Q: What does GGA-PBEsol give for defect chalcopyrite cadmium gallium telluride [I4̄]?
A: The atomic volume is 31.4 Å3/atom.
In experiments on it, the volume is 31.32 Å³/atom (diffraction).

Task: estimate the RPBE result for wurtzite GaN [P63mc].
Answer: atomic volume 12.2 Å3/atom
Experiment gives it a volume of 11.52 Å³/atom (diffraction).